formula; space group; case; theory; atomic volume [Å3/atom]; observed
Hf2SnSr3O9; P4/mmm, No. 123; P = 1.5 GPa; r²SCAN; 13.6; -
Cu3Pd4Pt; Pmmm, No. 47; -; PET-OMAD-S (machine-learned potential); 13.5; -
In2Ga2P3As; Cc, No. 9; -; PBEsol; 23.3; -
NiGe2; C2/m, No. 12; -; PET-OMat-S (machine-learned potential); 15.5; -
MoP; P-6m2, No. 187; (11-20) biaxial strain, ε = -1%; PBEsol; 14.0; unstrained MoP (P-6m2): volume = 14.35 Å³/atom (diffraction)
CdGeI4; C2/m, No. 12; -; r²SCAN+rVV10; 35.9; -
In3GaSe4; R3m; +1% biaxial strain in the (0001) plane; r²SCAN+D3(BJ); 28.6; -
Cd2HgSSe2; Cm, No. 8; -; PBEsol; 27.2; -
c-Hf3N4; -; uniaxial strain ε = -2.4% along [111]; HISS; 10.6; unstrained Hf3N4 (I-43d): volume = 10.75 Å³/atom (diffraction)
Ni8Pt2Co; C2/m, No. 12; -; SevenNet-0 (machine-learned potential); 11.7; -
Ta3WSe8; P-6m2, No. 187; -; LDA; 20.5; -
HfGeW2Si2; Amm2; -; r²SCAN; 15.4; -